DFT results

Q: What does DD-PBE0 give for SrB2SiO6 in R-3?
A: The theoretical direct band gap is 9.537 eV.

Q: What does MACE-MPA-0 (machine-learned potential) give for Ag₂SrCdCl₆ in R3?
A: The bulk modulus is 35 GPa.

Q: What does r2SCAN give for La₃YSc₄Sb₄ in I4mm (+5.4% shear deformation between [001] and [100])?
A: The lowest optical phonon frequency at Γ (imaginary shown as negative) is 74.10 1/cm.

Q: What does r2SCAN give for In₄Al₂P₃Sb₃ in P3m1 (uniaxial strain ε = +1.6% along [112̄0])?
A: The volume is 28.6 Å³ per atom.

Task: estimate the PBEsol result for Cd₂ZnSeTeS in Cc.
Answer: bulk modulus 54 GPa

Q: What does PET-OMAD-S+D3(BJ) (machine-learned potential) give for CaGaH₅ in F4̄3m?
A: The lowest optical phonon frequency at Γ (imaginary shown as negative) is -425.7 1/cm.

Q: What does AM05 give for YSc₃Hf₄Ag₄ in Cm (remark: doubtful: it includes the strain energy of another functional's geometry)?
A: The E_mix (ref. ScHfAg and YHfAg, both Cmcm) is 6.567 meV per atom.

Task: estimate the PBEsol result for MgGeN₂ in I4̄2d.
Answer: ε_s 9.3

Task: estimate the PET-MAD-S 1.6 (machine-learned potential) result for LaY₃Pd₄O₁₀ in Pm.
Answer: volume 12.9 Å³ per atom

Q: What does CAM-B3LYP give for LaFeF6 in Fm-3m?
A: The VRH Poisson's ratio is 0.335.

Q: What does PBEsol give for SbF3 in Cmcm (remark: doubtful: two programs disagree under PBEsol)?
A: The volume is 14.3 Å³ per atom.
As measured, SbF3 (Ama2) has a volume of 16.76 Å³/atom (diffraction).

Q: What does LAK give for TaIr in P4/mmm?
A: The density of electronic states g(E) within roughly 0.2 eV on either side of the Fermi level is 0.720 states/eV per atom and the mean Fermi velocity ⟨v_F⟩ is 6.310 10⁵ m/s.

Q: What does PBEsol give for PdTeSe in P3m1?
A: The phonon contribution to the basal-plane electrical resistivity at 300 K is 18.27 micro-ohm cm, the phonon-limited resistivity along the c axis at 300 K is 23.79 micro-ohm cm, the electron-phonon coupling strength λ is 0.488 and the 300 K electron mean free path is 7.199 nm.

Task: estimate the PBEsol result for Sr2AuNi2 in Immm.
Answer: formation enthalpy -0.23 eV/atom

Q: What does PBE0 give for SrWO4 in Cmc21?
A: The theoretical E_g is 4.24 eV.

Q: What does PBEsol give for Mg₂Zn₂S₃Se in P3m1?
A: The lowest optical phonon frequency at Γ (imaginary shown as negative) is 39.77 1/cm, the average lattice thermal conductivity at 300 K is 10.19 W/mK, the lattice thermal conductivity perpendicular to the c axis at 300 K is 11.91 W/mK, the κ_L,c(300 K) is 6.742 W/mK and the isotropic average of the lattice thermal conductivity tensor at 300 K in the absence of isotopic disorder is 10.67 W/mK.

Task: estimate the HLE17 result for cubic GeTe in Fm-3m.
Answer: theoretical E_g 0.87 eV
Experimentally, GeTe (R3m) has an optical gap of 0.8 eV (crystalline, approximate absorption edge, probably Burstein-shifted above the true gap).

Task: estimate the HSE06 result for HfTi₂V₆Mn₃ in Immm (-1.2% (001) biaxial strain).
Answer: density of electronic states g(E) within roughly 0.4 eV on either side of the Fermi level 0.658 states/eV per atom, strain energy per atom 4.862 meV per atom and mean biaxial stress (tension positive) -4.857 GPa

Q: What does v2-sregTM give for TmBi₂O₄Br in P4/mmm (-1.5% (001) biaxial strain)?
A: The magnetization M is 0.25 μB per atom.

Task: estimate the PBEsol result for Cu₃NCl₂I in Pm.
Answer: formation enthalpy -0.06 eV/atom

Q: What does rev-vdW-DF2 give for ZrRuIrAl in F-43m?
A: The longitudinal sound speed in the polycrystalline material is 5.690 km s⁻¹, the S-wave velocity of the polycrystalline material is 3.124 km s⁻¹ and the Debye temperature from elastic constants is 415.2 K.

Task: estimate the HSE06 result for hexagonal CsMgCl₃ in P6₃/mmc.
Answer: theoretical direct band gap 6.595 eV
Experiment gives it a band gap of 8.5 eV.

Task: estimate the r2SCAN result for GaAl₂N₃ in P6₃mc (at a pressure of 16 GPa).
Answer: ΔV/V_0 -6.526 %

Task: estimate the PBEsol result for SnHgTeSe in Cm.
Answer: theoretical direct band gap 0.639 eV

Task: estimate the mBEEF result for scheelite-type LuVO₄ in I4₁/a (-0.5% (110) biaxial strain).
Answer: theoretical E_g 2.87 eV
Experimentally, unstrained LuVO4 (I41/amd) has a band gap of 3.8 eV (single crystal).

Task: estimate the DD-r2SCANH result for half-Heusler LiCdP in F4̄3m.
Answer: theoretical E_g 1.51 eV
In the lab, it shows a band gap of 1.3 eV (half-Heusler).

Q: What does Stillinger-Weber (force field) give for HgZn₂SSe₂ in P3m1?
A: The lowest optical phonon frequency at Γ (imaginary shown as negative) is 52.90 1/cm.

Task: estimate the HISS result for Ba₃SrTa₂O₉ in P3̄m1.
Answer: theoretical E_g 5.82 eV

Task: estimate the SevenNet-0 (machine-learned potential) result for Nb₃Rh₂Pt in P4/mmm.
Answer: isotropic shear modulus μ (Hill approximation) 44.90 GPa, modulus of elasticity (Hill average) 126.4 GPa, C11 244.2 GPa, C12 203.6 GPa, C13 214.6 GPa and C33 352.3 GPa

Q: What does PBEsol give for Ba₅Bi₂OSe in P4/mmm (in the unit cell of Ba₅Bi₂OTe)?
A: The theoretical E_g is 0.46 eV.

Task: estimate the MGGAC result for Ca2TlInBr5Cl in P1.
Answer: theoretical E_g 3.95 eV

Q: What does PBEsol give for BiSb₃S₄O₄ in Amm2 (remark: doubtful: the cell and its end members may not have kept one structure)?
A: The E_mix (ref. BiSO and SbSO, both I4/mmm) is -4.205 meV per atom.